First-principles data

crystal & symmetry & case & theory & remark & result & experiment \\
\hline
TaNb2TiC4 & Pmm2, no. 25 & - & PET-OMat-S (machine-learned potential) & without LO-TO splitting & highest phonon wavenumber at q = 0 (without LO–TO splitting) 651 cm^-1 & - \\
Al6RhTi & P4/mmm, no. 123 & - & HSE06 hybrid DFT & - & bulk elastic modulus 130 GPa & - \\
In4GaAs5 & Cm, no. 8 & - & r2SCAN meta-GGA & - & formation energy per atom -0.40 eV/atom & - \\
SnCd2Ti & P4/mmm, no. 123 & - & PBEsol+DMFT & - & largest paramagnetic-state d-shell local moment at long times 0.332 Bohr magnetons; max. instantaneous d moment 1.789 Bohr magnetons; mass enhancement m*/m 1.292 & - \\
AgAu4Ni & P4/mmm, no. 123 & applied [100]–[001] shear of +1.5% & MACE-MPA-0 (machine-learned potential) & without LO-TO splitting & highest phonon wavenumber at q = 0 (without LO–TO splitting) 179 cm^-1 & - \\
VLa2AsO8 & I-4m2, no. 119 & - & r2SCAN meta-GGA & - & electron effective mass 2.35 mₑ & - \\
CaIrRuSi2 & I-4m2 & - & r2SCAN meta-GGA & - & formation energy per atom -0.93 eV/atom & - \\
KNaPb2Br6 & R3 & +1.6% uniaxial strain along [1-100] & BEEF-vdW & - & mean atomic volume 38.0 Å³ per atom & - \\
Cd3HgSe4 & P-43m, no. 215 & - & PET-OMat-S (machine-learned potential) & - & mean atomic volume 30.1 Å³ per atom & - \\
ZrHfGe2O8 & I-4m2, no. 119 & +1.6% equibiaxial strain in (100) & PET-MAD-S 1.6 (machine-learned potential) & - & average lattice thermal conductivity at 300 K 9.721 W/(m·K); κL (⊥ c, 300 K) 9.241 W/(m·K); phonon thermal conductivity along the c-axis at 300 K 10.68 W/(m·K); mean phonon thermal conductivity κph at 300 K, excluding phonon-isotope scattering 9.808 W/(m·K) & - \\
AuBa & R-3m, no. 166 & - & LAK & - & mean atomic volume 44.1 Å³ per atom & AuBa (Pnma): volume = 32.83 Å³/atom (diffraction) \\
CoAuS2 & P63/mmc, no. 194 & - & BLYP+U & - & calculated Eg 0.48 eV & - \\
BiPbO2Br & I4mm, no. 107 & - & HSE06 hybrid DFT & - & calculated Eg 2.69 eV & BiPbO2Br (alloy, I4/mmm): band gap = 2.64 eV (optical absorption) \\
Co4N & Pm-3m & -3% biaxial strain in the (111) plane & r2SCAN meta-GGA & - & mean density of states in a window of roughly ±0.2 eV centred on EF 0.765 states/eV per atom; near-EF spin polarization -73.45 %; max. atomic spin moment ms 2.101 Bohr magnetons; ΔE vs. the undeformed cell 16.35 meV atom⁻¹; average in-plane stress (σxx + σyy)/2 (tensile > 0) -10.72 GPa & Co4N (Pm-3m): ordered moment = 1.48 μB (film, for Co, 300 K, XMCD) \\
Al2GaHf & I4/mmm, no. 139 & - & HSE06 hybrid DFT & - & formation energy per atom -0.47 eV/atom & - \\
CaGe & Cmcm & -1.5% biaxial strain in the (001) plane & HSE06 hybrid DFT & - & mean density of states in a window of roughly ±0.2 eV centred on EF 0.276 states/eV per atom; mean Fermi velocity ⟨vF⟩ 4.322 10⁵ m/s; ΔE vs. the undeformed cell 3.910 meV atom⁻¹; average in-plane stress (σxx + σyy)/2 (tensile > 0) -1.779 GPa & - \\
15R-ZnS & - & - & GW (G0W0@r2SCAN) & - & calculated direct gap Eg,dir 3.580 eV & ZnS (zincblende, F-43m): band gap = 3.68 eV (300 K) \\
Ag2B2Te2SSe & C2, no. 5 & - & TPSS & - & formation energy per atom 0.06 eV/atom & - \\
GaCuSTe & I212121, no. 24 & - & PBEsol+D3 & - & hole effective mass mh* harmonically averaged over directions 0.167 mₑ & - \\
W5Mo4 & P-3m1, no. 164 & applied [1-100]–[0001] shear of +1.5% & r2SCAN+rVV10+SOC & - & mean density of states in a window of roughly ±0.2 eV centred on EF 0.468 states/eV per atom; ΔE vs. the undeformed cell 1.654 meV atom⁻¹; stress in shear 2.293 GPa & - \\
Cu3Ti & P4/mmm, no. 123 & - & vdW-DF-cx & doubtful & net magnetization 0.22 μB/atom & - \\
CuO & P3m1, no. 156 & - & GGA-PBEsol & without LO-TO splitting & highest phonon wavenumber at q = 0 (without LO–TO splitting) 504 cm^-1 & CuO (monoclinic tenorite, C2/c): highest zone-centre phonon = 633.5 cm⁻¹ (powder, in situ Raman) \\
Mo2SSe3 & C2/m, no. 12 & - & HSE06+D3(BJ) & - & calculated Eg 1.11 eV & - \\
Sr3BaSbBr5 & Imm2, no. 44 & -2.4% equibiaxial strain in (010) & r2SCAN meta-GGA & - & minimum optical phonon frequency ω_min at the Γ point (imaginary modes negative) 38.55 cm^-1; orientationally averaged electronic relative permittivity εr,∞ 3.946; static refractive index n(0) averaged over directions 1.986 & - \\
Cu2GeS3 & Imm2, no. 44 & - & GGA-PBEsol & without LO-TO splitting & highest phonon wavenumber at q = 0 (without LO–TO splitting) 386 cm^-1 & - \\
Mg2C3 & C2/m, no. 12 & +3% equibiaxial strain in (100) & DFT-LDA & - & minimum optical phonon frequency ω_min at the Γ point (imaginary modes negative) 207.9 cm^-1 & - \\
MnTiTe4 & P-3m1, no. 164 & P = 2 GPa & rVV10 & - & net magnetization 0.45 μB/atom & - \\
K3La3S3Te2Se & Cm & - & HSE06 hybrid DFT & - & formation energy per atom -1.93 eV/atom & - \\
Hg3MgSeTe3 & R3m, no. 160 & +1.6% equibiaxial strain in (0001) & DFT-LDA & - & minimum optical phonon frequency ω_min at the Γ point (imaginary modes negative) 15.24 cm^-1 & - \\
Cs3PS3 & R3m, no. 160 & +0.75% strain applied along the [1-100] axis & GGA-PBEsol & - & minimum optical phonon frequency ω_min at the Γ point (imaginary modes negative) 41.18 cm^-1; orientationally averaged electronic relative permittivity εr,∞ 4.171; static refractive index n(0) averaged over directions 2.042 & - \\
Ti2S & P63/mmc, no. 194 & - & GGA-PBEsol & without LO-TO splitting & highest phonon wavenumber at q = 0 (without LO–TO splitting) 371 cm^-1 & - \\
SrB2SiO6 & R-3, no. 148 & lattice fixed to that of CaB2SiO6 & HSE06 hybrid DFT & - & minimum optical phonon frequency ω_min at the Γ point (imaginary modes negative) 162.9 cm^-1 & - \\